First-principles data

We ran HSE06 hybrid DFT on W3S8O (Cmmm) (6 GPa) and found that its lowest optical phonon at the zone centre (negative if imaginary) is -499.4 cm⁻¹.
We ran GGA-PBEsol on NbWMoC3 (Cm) and found that its energy of formation is -0.22 eV/atom.
When ordered TiW0.5Mo0.5SSe3 (Pmm2) ((010) in-plane biaxial strain of -1%) is calculated with r2SCAN+D3(BJ), the lattice constant a is 3.289 Å, the lattice constant b is 12.73 Å, the lattice constant c is 5.796 Å, the density is 6.252 g/cm³, the mean distance to the nearest neighbour is 2.482 Å and the shortest distance from W to its first shell of neighbours is 2.522 Å.
We ran PET-OMat-S (machine-learned potential) on ordered Cd0.8Hg0.2Se0.2Te0.8 (R3m) and found that its lowest optical phonon at the zone centre (negative if imaginary) is 18.87 cm⁻¹, its mean lattice thermal conductivity at 300 K is 1.696 W/(m K), its lattice thermal conductivity across the c axis at 300 K is 1.852 W/(m K), its lattice thermal conductivity along the c axis at 300 K is 1.384 W/(m K) and its mean lattice thermal conductivity at 300 K with a single isotope of each element is 1.711 W/(m K).
When 3R-moly disulfide ([1-100] axis strained uniaxially by +1%) is calculated with HSE06+D3, the lowest optical phonon at the zone centre (negative if imaginary) is 299.2 cm⁻¹.
When Sr2Ir3Rh (R-3m) is calculated with SG4, the theoretical band gap is 0.00 eV.
When Ti2PdAg (P4/mmm) is calculated with GGA-PBEsol, the elastic constant C33 is 209.0 GPa, the elastic constant C44 is 81.42 GPa, the Poisson's ratio (Hill average) is 0.338, the longitudinal speed of sound in a polycrystal is 5.157 km/s, the transverse speed of sound in a polycrystal is 2.552 km/s and the elastic Debye temperature is 341.2 K.
When Na2ZnHfSeS3 (Cm) is calculated with r2SCAN meta-GGA (remark: doubtful), the hole mass (harmonic mean over directions) is 1.372 m_e.
When TlAgSe (P4/nmm) is calculated with SG4, the energy of formation is -0.22 eV/atom. Experiment gives TlAgSe (phase not stated) a formation enthalpy of -74.3 kJ/mol (298 K, EMF).
We ran HSE06 hybrid DFT on zinc-blende GaSb (F-43m) (+2% biaxial strain in the (001) plane, other dimensions held) and found that its theoretical smallest direct gap is 0.400 eV, its energy relative to the unstrained cell is 7.855 meV/atom and its mean in-plane stress, positive in tension is 2.377 GPa. In the lab, unstrained GaSb (F-43m) shows a band gap of 0.8 eV (80 K, optical absorption edge).
When AlGaSe5 (I-4) is calculated with PBEsol+D3(BJ) (remark: doubtful: the k-points may have missed a band edge, or a crossing of bands), the theoretical band gap is 1.65 eV.
We ran r2SCAN meta-GGA on Li2GeSSe2 (Imm2) (remark: without LO-TO splitting) and found that its top optical phonon is 369 cm-1.
We ran HISS on Cu2CdZrS2Se2 (Fmm2) and found that its volume is 23.1 Å³/atom.
When NaAcSbH (P-6m2) ([0001] axis strained uniaxially by +2%) is calculated with HSE06 hybrid DFT, the mean transverse strain is -0.249 %.
When CaAl2C2 (P-3m1) (4 GPa) is calculated with M06-SX, the theoretical smallest direct gap is 2.964 eV.
When Cd4GeS5 (I4/mmm) is calculated with MS1, the volume is 20.5 Å³/atom.
We ran MACE-MPA-0 (machine-learned potential) on NaDyS2 (R-3m) ((11-20) in-plane biaxial strain of +2%) and found that its volume is 23.9 Å³/atom.
We ran SevenNet-l3i5 (machine-learned potential) on CaAu4ZnIn (I-4m2) (remark: without LO-TO splitting) and found that its top optical phonon is 198 cm-1.
We ran GGA-PBEsol on La2SnTe (R-3m) and found that its bulk modulus is 53 GPa.
We ran PBE0 on ordered In0.4Ga0.6As0.8Sb0.2 (R3m) and found that its volume is 26.2 Å³/atom.
When Ag2LiSb (P63/mmc) is calculated with r2SCAN+D3(BJ), the density of states within about 0.4 eV of the Fermi level is 0.070 states/eV per atom.
When Mo2Si (P-62m) is calculated with GGA-PBEsol, the resistivity from phonons at 300 K (in the basal plane) is 165.6 μΩ cm, the resistivity from phonons at 300 K (along c) is 38.56 μΩ cm, the electron-phonon coupling constant λ is 0.582 and the electrons' mean free path at 300 K is 2.683 nm.
When TiMoSi3C5 (P3m1) ((0001) in-plane biaxial strain of +1%) is calculated with r2SCAN meta-GGA, the lattice constant a is 3.165 Å, the lattice constant c is 13.34 Å, the density is 4.132 g/cm³, the mean distance to the nearest neighbour is 1.927 Å, the shortest distance from C to its first shell of neighbours is 1.888 Å and the longest distance from C to its first shell of neighbours is 2.116 Å.
When ordered AlP0.5Sb0.5 (Pmc21) is calculated with PET-OMAD-S (machine-learned potential), the energy of formation is -0.30 eV/atom.